DFT results

## tetragonal Ru5MnSi4 in P4/mmm
PET-OMat-S (machine-learned potential) results
remark: not the ground state
average volume per atom: 12.8 Å³/atom

## rhombohedral AgCa2LiCl6 in R3, at p = 2 GPa
DFT-HSE06 results
average volume per atom: 23.6 Å³/atom

## monoclinic C6H11Cl3O2 in P21/c
PET-MAD-S 1.6+D3(BJ) (machine-learned potential) results
average volume per atom: 10.0 Å³/atom
experiment: volume 10.45 Å³/atom (223 K, diffraction)

## Sc2PtAl4Ge2 in I4/mmm
DFT-r2SCAN results
average volume per atom: 17.9 Å³/atom

## monoclinic C4H8N2OS in P21/c, at p = 2 GPa
r2SCAN+D3(BJ) results
average volume per atom: 8.4 Å³/atom
experiment: C4H8N2OS (P21/c) at ambient pressure: volume 10.29 Å³/atom (298 K, diffraction)

## monoclinic SnPd4Pt3 in C2/m
DFT-r2SCAN results
average volume per atom: 15.6 Å³/atom

## trigonal Sn2CaS3 in P-3m1, at p = 4.5 GPa
PBEsol+D3(BJ) results
average volume per atom: 21.5 Å³/atom

## trigonal TiNaS2 in P-3m1
PET-OMat-S (machine-learned potential) results
average volume per atom: 18.5 Å³/atom
experiment: TiNaS2 (R-3m): volume 17.87 Å³/atom (diffraction)

## rhombohedral Si in R-3m
SOGGA results
average volume per atom: 13.7 Å³/atom
experiment: Si (Fd-3m): volume 20.02 Å³/atom (298 K, diffraction)

## trigonal Ga2Co2Ge in P-3m1, +2% (0001) biaxial strain
PET-OMat-S (machine-learned potential) results
average volume per atom: 14.2 Å³/atom

## rhombohedral TaCoNi2O6 in R3
PET-OMat-S (machine-learned potential) results
average volume per atom: 10.6 Å³/atom

## cubic LiO in F-43m
DFT-PBEsol results
average volume per atom: 10.5 Å³/atom
experiment: LiO (P63/mmc): volume 8.47 Å³/atom (diffraction)